ordered In0.75Ga0.25P (#156) / GFN1-xTB (tight binding) / V/N: 25.3 Å3/atom
Fe3Rh (R-3m) / MACE-MPA-0 (machine-learned potential) / V/N: 12.9 Å3/atom
hexagonal Mg2Ni, under 20 GPa pressure / SevenNet-0 (machine-learned potential) / V/N: 14.3 Å3/atom; vs observed: Mg2Ni (P6222) at ambient pressure: volume = 17.25 Å³/atom (diffraction)
SiO2 (#139), uniaxial strain ε = -3% along [100] / Vashishta (force field) / V/N: 17.2 Å3/atom; vs observed: unstrained SiO2 (P3221): volume = 12.55 Å³/atom (diffraction)
Pb2InAsO6 (#123) / LDA / V/N: 12.6 Å3/atom
Zr3WRu2Si3 (#38), (100)-plane biaxial strain: +1.5% / PBEsol / V/N: 16.0 Å3/atom
Pb2SnTiO6 (#160) / PBE / V/N: 13.5 Å3/atom
ordered Mg0.25Zn0.75O (#25), under 5 GPa pressure / PBE / V/N: 12.0 Å3/atom
HfZrN2O (#8), (010)-plane biaxial strain: +1.5% / PBEsol / V/N: 12.0 Å3/atom
δ′-NbN (P63/mmc), +2% uniaxial strain along [0001] / LDA / V/N: 10.3 Å3/atom; vs observed: unstrained NbN (P63/mmc): volume = 10.55 Å³/atom (diffraction)
LuScGa6N8 (#12) / r2SCAN / V/N: 10.3 Å3/atom
In4Ga3As7 (#160), R3m configuration, 43% heteroatomic pairs / SevenNet-l3i5 (machine-learned potential) / V/N: 27.2 Å3/atom
B2 CoSi / PBE / V/N: 10.8 Å3/atom
Hg2AsCl (#160) / PBE / V/N: 32.3 Å3/atom
Ti3Mo2Cu5 (#156) / r2SCAN / V/N: 14.2 Å3/atom
B20 NiSi / PBEsol / V/N: 11.2 Å3/atom; vs observed: NiSi (Pnma): volume = 12.10 Å³/atom (diffraction)
Ag2TaNbO6 (#146), (0001)-plane biaxial strain: -1% / rev-vdW-DF2 / V/N: 12.1 Å3/atom
HgZnBiBr (P3m1) / LDA / V/N: 31.1 Å3/atom
Cs2PdF6 (#225), uniaxial strain ε = -1% along [111] / WC / V/N: 18.7 Å3/atom; vs observed: unstrained Cs2PdF6 (Fm-3m): volume = 20.25 Å³/atom (diffraction)
α-Ta2C, (0001)-plane biaxial strain: +1% / PET-OMat-S (machine-learned potential) / V/N: 14.1 Å3/atom; vs observed: unstrained Ta2C (P-3m1): volume = 13.77 Å³/atom (293 K, diffraction)
NbW2MoSi8 (#10) / LDA / V/N: 13.5 Å3/atom
Ba2NbTiO6 (#123) / PBE / V/N: 13.5 Å3/atom
FeCoB2 (#26) / MACE-MPA-0 (machine-learned potential) / V/N: 7.7 Å3/atom
Rh2Sb (#225) / MACE-MPA-0 (machine-learned potential) / V/N: 18.2 Å3/atom; vs observed: Rh2Sb (Pnma): volume = 15.89 Å³/atom (diffraction)